DFT results

CdSb-type zinc monoarsenide was studied in PBE+D3, where its formation enthalpy equals -0.10 eV atom⁻¹.
In experiments on LiI (Fm-3m), the formation enthalpy is -64.6 kcal/mol (NaCl type, 298 K). lithium iodide (LiI) (#225) was studied in optB88-vdW, where its formation enthalpy equals -1.29 eV atom⁻¹.
vacancy-ordered double perovskite cesium hexaiodotellurate was studied in PBE, where its formation enthalpy equals -0.83 eV atom⁻¹.
Within MS2, sulvanite-type copper niobium selenide is found to have a formation enthalpy of -0.47 eV atom⁻¹.
Cs1 S2 Sb1 (#14) was studied in LDA, where its formation enthalpy equals -0.78 eV atom⁻¹.
Within HSE06, hexagonal rhenium diboride (#194) is found to have a formation enthalpy of -0.50 eV atom⁻¹.
When NaCl (Fm-3m) is measured, the formation enthalpy is -410.9 kJ/mol (rock salt (B1), 298 K). B1 table salt (r²SCAN-relaxed geometry) was studied in RPA, where its formation enthalpy equals -2.15 eV atom⁻¹.
half-Heusler TiPtSn was studied in BEEF-vdW, where its formation enthalpy equals -0.73 eV atom⁻¹.
SrIn2O4 (Pnma) was studied in revPBE, where its formation enthalpy equals -1.78 eV atom⁻¹.
Within revTPSS, zinc phosphorus trisulfide (Zn2P2S6) (#12) is found to have a formation enthalpy of -0.42 eV atom⁻¹.
Within vdW-DF2, ZnSb2O6 (P42/mnm) is found to have a formation enthalpy of -1.46 eV atom⁻¹.
Within optB86b-vdW, half-Heusler titanium nickel tin (#216) is found to have a formation enthalpy of -0.56 eV atom⁻¹.
Within PBE0, pyrochlore KOs2O6 is found to have a formation enthalpy of -1.09 eV atom⁻¹.
BaPd(IO3)4 (P1) was studied in vdW-DF-cx, where its formation enthalpy equals -0.77 eV atom⁻¹.
When PbTe (Fm-3m) is measured, the formation enthalpy is -69.5 kJ/mol. Within BEEF-vdW, rock-salt PbTe (Fm-3m) is found to have a formation enthalpy of -0.42 eV atom⁻¹.
When CrOCl (Pmmn) is measured, the formation enthalpy is -139 kcal/mol. Within HSEsol, chromium(III) oxychloride (CrOCl) (#59) is found to have a formation enthalpy of -2.00 eV atom⁻¹.
Within revPBE, Ga1 S9 Sb1 Tb4 (#41) is found to have a formation enthalpy of -1.49 eV atom⁻¹.
When CaBr2 (Pnnm) is measured, the formation enthalpy is -674 kJ/mol (orthorhombic). CaCl2-type CaBr2 (Pnnm) was studied in r2SCAN+D4, where its formation enthalpy equals -2.31 eV atom⁻¹.
Within revPBE, C15 TaV2 (#227) is found to have a formation enthalpy of -0.11 eV atom⁻¹.
When Cu1 Y1 (Pm-3m) is measured, the formation enthalpy is -39 kJ/mol. Within PBE0, Cu1 Y1 (#221) is found to have a formation enthalpy of -0.21 eV atom⁻¹.
anti-CdCl2-type diyttrium carbide was studied in B3LYP, where its formation enthalpy equals -0.45 eV atom⁻¹.
When BiTeCl (P63mc) is measured, the formation enthalpy is -165.2 kJ/mol, or -0.5709 eV/atom (298 K, from decomposition vapour pressure data). BiTeCl (P63mc) was studied in r2SCAN+D3, where its formation enthalpy equals -0.71 eV atom⁻¹.
Within revPBE+D3, cubic FeV2O4 (remark: D3 may have made this false) is found to have a formation enthalpy of -1.84 eV atom⁻¹.
Within r2SCAN+D4, Bi1 Mg2 O6 V1 (#62) is found to have a formation enthalpy of -2.53 eV atom⁻¹.
In the lab, GaCl3 (C2/m) shows a formation enthalpy of -525 kJ/mol (298 K, thermochemical tables). Within PBEsol, gallium(III) chloride (GaCl3) (#12) is found to have a formation enthalpy of -1.15 eV atom⁻¹.
B11 TiAu was studied in BEEF-vdW, with its ensemble's spread, where its formation enthalpy equals -0.38 eV atom⁻¹.
sphalerite-type cuprous fluoride was studied in PBE0, where its formation enthalpy equals -1.04 eV atom⁻¹.
pseudo-hollandite TlCr5Se8 was studied in PBE+D3 (remark: D3 may have made this false), where its formation enthalpy equals -0.61 eV atom⁻¹.
BaMn2As2 (I4/mmm) was studied in RPBE, where its formation enthalpy equals -0.69 eV atom⁻¹.
calcium tin oxide (CaSnO3) (#62) was studied in vdW-DF2, where its formation enthalpy equals -2.46 eV atom⁻¹.
spinel-type potassium tetracyanocadmate was studied in rVV10, where its formation enthalpy equals -0.11 eV atom⁻¹.
cesium bismuth bromide (Cs3Bi2Br9) (#164) was studied in r2SCAN, where its formation enthalpy equals -1.43 eV atom⁻¹.